Computed values

Task: estimate the band alignment in G0W0 (on r²SCAN's bands) result for a (001)-oriented BaS4Sm2 surface (Pnma, #62) (remark: about 1.5 eV less on a face of like energy; 4f levels left out).
Answer: ionisation energy by G0W0 6.93 eV, electron affinity by G0W0 3.78 eV and margin for making oxygen at pH 7 by G0W0 1.68 eV

Q: What does r²SCAN+rVV10 give for GdI6KRb2 (C2, #5)?
A: The theoretical band gap is 2.48 eV.

Q: What does DFT-PBEsol give for Li2RhGa (F-43m)?
A: The magnetic moment is 0.00 μB per atom.

Task: estimate the r²SCAN+rVV10 result for AsInTe (Pnma, #62).
Answer: volume 30.2 Å³ per atom

Task: estimate the hybrid DFT (HSE06) result for As2BaMg2O8 (R-3, #148).
Answer: theoretical least direct gap 5.76 eV

Q: What does r²SCAN+rVV10 give for O4TiV2 (C2/m, #12)?
A: The density is 4.98 g/cm³, the energy above competing phases is 42 meV/atom and the cohesive energy is 6.53 eV/atom.

Task: estimate the r²SCAN+rVV10 result for Cd3O5Si (P4/nmm, #129).
Answer: theoretical band gap 1.54 eV

Task: estimate the DFT (r2SCAN) result for the (100) surface of Sc2MgIr3 (Cmmm).
Answer: surface energy 2.11 J/m²

Q: What does HSEsol give for Pb3SnTe4 (R3m) (no spin)?
A: The theoretical band gap is 0.29 eV.

Q: What does an optimally tuned hybrid (PBE-based, with a spin-orbit correction) give for Ag2Nb4O11 (Cc, #9)?
A: The theoretical excess of the least direct gap over the band gap, by the optimally tuned hybrid is 0.03 eV.

Task: estimate the DFT (LDA) result for ordered Hf0.5Zr0.5 (P-6m2, #187).
Answer: bulk modulus 112 GPa

Q: What does derived from HSE06, and from the study of self-trapping (r²SCAN+rVV10, with the carrier's self-interaction removed), with any spin-orbit correction give for O6Sr3Te (P21/c, #14)?
A: The theoretical band gap, with any spin-orbit shift, less the depth of the self-trapped electron's level is 2.92 eV.

Task: estimate the DFT (r2SCAN) result for HoNi5Si2 (Immm, #71).
Answer: energy of the cheapest swap of two unlike atoms 1.74 eV

Q: What does r²SCAN+rVV10 give for Au2S2SnTe (Imm2, #44)?
A: The theoretical band gap is 0.61 eV.

In the lab, Te3Zr (P21/m) shows a volume of 28.95 Å³/atom (293 K, diffraction).
Task: estimate the optB88-vdW result for Te3Zr (P21/m, #11).
Answer: volume 30.0 Å³ per atom

Task: estimate the G0W0@r²SCAN result for scheelite-type SrMoO4 (I41/a).
Answer: theoretical band gap by G0W0 6.11 eV

Task: estimate the DFT (r2SCAN) result for a (001)-oriented Co4NiZr5 surface (P4/mmm, #123) (remark: on the Zr side of (001), with the saddle 0.66 eV below the gas).
Answer: barrier to splitting gaseous H2O in r2SCAN 0.00 eV

Task: estimate the hybrid DFT (HSE06) result for Rb2TiTeO6 (Fm-3m).
Answer: theoretical least direct gap 2.67 eV

Task: estimate the r²SCANh result for GaIn31N32 (Pm-3m, #221).
Answer: magnetic moment 0.00 μB per atom

Task: estimate the r²SCAN+rVV10 result for As2MoO6 (Fmm2, #42).
Answer: magnetic moment 0.00 μB per atom

Q: What does HSE06+D3 give for AlNOZn (Pmc21, #26)?
A: The formation energy is -1.62 eV per atom.

Task: estimate the r²SCAN+rVV10 result for the (11-21) surface of LaIr3Ge2 (P6/mmm).
Answer: surface energy 1.71 J/m²

Task: estimate the DFT (r2SCAN) result for a (301)-oriented Cr4Re surface (I4/m, #87).
Answer: surface energy 3.08 J/m²

Q: What does DFT (r2SCAN) give for a (001)-oriented Mn8Si surface (Fmm2, #42)?
A: The adsorption energy of H by r2SCAN is -0.57 eV, the adsorption energy of O by r2SCAN is -1.66 eV and the adsorption energy of H less that of O by r2SCAN is 1.09 eV.

Q: What does r²SCAN+rVV10 give for the (302) surface of C2ONSF (Pca21)?
A: The surface energy is 0.14 J/m².

Q: What does DFT (r2SCAN) give for CdCsTe3Y (Cmcm, #63)?
A: The volume is 38.4 Å³ per atom.

Task: estimate the a fit to the RPA's screening (on r²SCAN's bands) result for hexagonal Ga2S3 (P61, #169).
Answer: inverse range of the screening 1.24 Å⁻¹

Q: What does DFT (r2SCAN) give for BaMgO6SrW (F-43m, #216)?
A: The volume is 12.9 Å³ per atom.

Q: What does r²SCAN+rVV10 give for Ag2BeSnS4 (I-42m)?
A: The energy of the cheapest swap of two unlike atoms is 0.82 eV.

Q: What does DFT (r2SCAN) give for B6Co21Cr2 (Fm-3m, #225)?
A: The bulk modulus is 212 GPa.

Q: What does the study of a defect (r²SCAN, against HSE06's band edges) give for Bi on S's site in CuBe2GaS4 (I-42m)?
A: The defect's formation energy in mid-gap, under the growth that favours it is 2.99 eV.

Q: What does DFT (r2SCAN) give for Al7CuSr2 (P-4m2, #115)?
A: The volume is 21.3 Å³ per atom.